NaPtGe (I-42m) / DFT (r2SCAN) / density: 8.18 g/cm³ / cohesive energy: 4.04 eV/atom / states at Fermi level: 0.29 per eV per atom
alpha-Al2O3 (R-3c) / hybrid DFT (HSE06) / bulk modulus in HSE06: 258 GPa / shear modulus in HSE06: 164 GPa / Young's modulus in HSE06: 406 GPa; vs experiment: bulk modulus = 239 GPa (powder, X-ray diffraction under hydrostatic compression), shear modulus = 145 GPa (α, sapphire, single crystal), Young's modulus = 390 GPa (99% Al2O3 ceramic)
KInI4 (I-42m) / DFT (r2SCAN) / energy of formation: -1.0 eV/atom
magnesium cyanamide (MgCN2) (Pnnm) / DFT (r2SCAN) / net moment: 0.0 μB/atom
LiY5Mo2O12 (Cm) / r2SCAN+U / net moment: 0.0 μB/atom
Li6AsF3 (Cmcm) / hybrid DFT (HSE06) / calculated least direct gap: 3.17 eV
PtTh2NCl (P-3m1) / r2SCAN+rVV10 / net moment: 0.0 μB/atom
LuPb3 (Pm-3m) / DFT (r2SCAN) / net moment: 0.0 μB/atom